Calculated properties

## LuNi2B2C [I4/mmm]
DFT (r2SCAN) results
V/N: 10.4 Å³ per atom

## tetragonal Zr2Co4AlSn [P4/mmm]
DFT (PBE) results
V/N: 14.8 Å³ per atom

## tetragonal WOsAl2Si2 [P4/mmm]
DFT (r2SCAN) results
V/N: 13.7 Å³ per atom

## LuY(BO3)2 [P21/c]
DFT (PBE) results
V/N: 12.1 Å³ per atom

## tetragonal Ta2B2Sb [P4/mbm]
DFT (PBE) results
V/N: 13.4 Å³ per atom

## TiIrSi [P-62m]
DFT (r2SCAN) results
V/N: 14.4 Å³ per atom

## hexagonal LiLa3Se5 [P63/mcm]
DFT (r2SCAN) results
V/N: 25.4 Å³ per atom

## orthorhombic Ca2BeAs2 [Cmce]
DFT (r2SCAN) results
V/N: 25.4 Å³ per atom

## monoclinic Eu2ZnH4Br2 [C2]
DFT (r2SCAN) results
V/N: 17.7 Å³ per atom

## orthorhombic CsNpO4 [Cmcm]
DFT (PBE) results
V/N: 20.5 Å³ per atom

## hexagonal KNi2In9 [P6/mmm]
DFT (r2SCAN) results
V/N: 23.9 Å³ per atom
experimental value: volume = 23.64 Å³/atom (293 K, diffraction)

## tetragonal Sr2MgUO6 [I4/m]
DFT (r2SCAN) results
V/N: 13.8 Å³ per atom

## orthorhombic TaCuSi [Pnma], spin-unpolarized
DFT (r2SCAN) results
V/N: 13.8 Å³ per atom

## orthorhombic sodium perrhenate [Cmcm]
hybrid DFT (HSE06) results
V/N: 17.4 Å³ per atom

## LaCF [C2/m]
r2SCAN+rVV10 results
V/N: 16.4 Å³ per atom

## trigonal Ag2PdCl6 [P-31m]
r2SCAN+rVV10 results
V/N: 21.5 Å³ per atom

## rhombohedral Co5Se6 [R-3]
DFT (r2SCAN) results
V/N: 16.2 Å³ per atom

## rhombohedral strontium hexafluorosilicate [R-3m]
r2SCAN+rVV10 results
V/N: 11.4 Å³ per atom

## PbBi2F8 [C2/m]
r2SCAN+rVV10 results
V/N: 14.3 Å³ per atom

## hexagonal BaZn(BO3)F [P-6]
hybrid DFT (HSE06) results
V/N: 13.7 Å³ per atom
experimental value: volume = 13.59 Å³/atom (diffraction)

## RbSnP [P63mc]
HSEsol results
V/N: 30.4 Å³ per atom

## NaPtSb [P4/nmm], no spin
DFT (r2SCAN) results
V/N: 23.8 Å³ per atom

## Rb2ZnSiTe4 [C2]
DFT (r2SCAN) results
V/N: 38.4 Å³ per atom

## tetragonal Ta3Cu2Si2 [I4/mmm]
DFT (PBE) results
V/N: 14.8 Å³ per atom